Calculated properties

MnNi5 (space group P-62m) (-1.5% biaxial strain in the (0001) plane) was studied in PBEsol+DMFT, where its largest local d moment surviving at long times in the paramagnet equals 3.300 μB and its largest instantaneous d-shell magnetic moment equals 3.515 μB.

Within PBEsol, orthorhombic WRh (space group Amm2) is found to have a V/N of 14.6 Å^3/atom.

Within GFN1-xTB (tight binding), zinc-blende AlAs is found to have a V/N of 21.7 Å^3/atom. In the lab, it shows a volume of 22.67 Å³/atom (diffraction).

rhombohedral KRhSe2 (space group R-3m) was studied in PET-OMat-S (machine-learned potential), where its bulk modulus B equals 50 GPa.

Within optPBE-vdW, hexagonal LuIrAl (space group P-62m) (at the lattice parameters of UIrAl) is found to have a D(E) averaged from about 0.2 eV below to about 0.2 eV above EF of 0.726 states/eV per atom.

monoclinic Co2PdCu2 (space group C2/m) (collinear up-up-down state) was studied in LDA, where its highest spin magnetic moment among all atomic sites equals 1.525 μB and its E − E(parallel-spin start) equals 140.3 meV per Co atom.

monoclinic CuCoP2O7 (space group C2) (at 16 GPa) was studied in PBEsol, where its lattice parameter a equals 6.295 angstrom, its unit-cell parameter b equals 7.960 angstrom, its c lattice constant equals 4.339 angstrom, its mass density equals 4.649 g cm⁻³, its avg. NN distance rNN equals 1.594 angstrom and its shortest bond length from Co to its first coordination sphere equals 1.905 angstrom.

Within HSE03, cubic perovskite RbCaH3 is found to have a conduction-band effective mass of 0.49 mₑ.

Ca2SiTe4 (space group Imma) (Imma order with 62% unlike pairs) was studied in LDA, where its D(E) averaged from about 0.4 eV below to about 0.4 eV above EF equals 0.303 states/eV per atom.

Within MACE-MPA-0 (machine-learned potential), monoclinic Zr2Sn2S7Se (space group Cm) is found to have an arithmetic mean of the Voigt and Reuss shear moduli of 20.78 GPa, a Hill-averaged Young's modulus of 52.39 GPa, a Poisson's ratio (Voigt–Reuss–Hill average) of 0.261, a longitudinal sound velocity vl (polycrystalline) of 3.975 km s⁻¹, a transverse sound velocity vt of the polycrystalline aggregate of 2.262 km s⁻¹ and an elastic Debye temperature θD of 257.3 K.

Within r²SCAN, tetragonal WO3 (space group P4/ncc) is found to have a lowest photon energy hν with α ≥ 10 μm⁻¹ of 2.294 eV, a real part of the complex refractive index at 589 nm of 3.024, a real part of the complex refractive index at 193 nm of 1.174 and an optical extinction coefficient at a wavelength of 193 nm of 1.136. Measurements on WO3 (P21/c) find a refractive index of 2.5 (single crystal, 298 K, mean of principal indices, modified Chaulnes method).

orthorhombic CuPTe3 (space group Cmc21) was studied in optB86b-vdW, where its calculated band gap equals 0.00 eV.

Within PET-OMat-S (machine-learned potential), monoclinic RuCo2Ni (space group Cm) ([100], [010] shear strain component = +1.5%) is found to have a strain energy of 0.683 meV per atom and a τ_shear of 1.216 GPa.

hexagonal TlGaSSe (space group P63mc) (uniaxial [11-20] strain of +1.2%) was studied in HSE06+D3, where its lattice parameter a equals 3.825 angstrom, its c lattice constant equals 16.48 angstrom, its mass density equals 6.078 g cm⁻³, its avg. NN distance rNN equals 2.514 angstrom, its shortest bond length from Ga to its first coordination sphere equals 2.392 angstrom and its distance from gallium to the furthest atom in its first coordination sphere equals 2.619 angstrom.

hexagonal Mg6ZnGa2 (space group P-62m) was studied in r²SCAN, where its mass density equals 3.328 g cm⁻³, its avg. NN distance rNN equals 2.832 angstrom, its lattice parameter a equals 7.823 angstrom, its c lattice constant equals 3.301 angstrom and its Zn-site bond length averaged over the 11 nearest neighbours equals 2.900 angstrom.

Within PBEsol, B7As3Sb4 (space group R3) (-3.6% biaxial strain in the (0001) plane) is found to have a V/N of 15.0 Å^3/atom.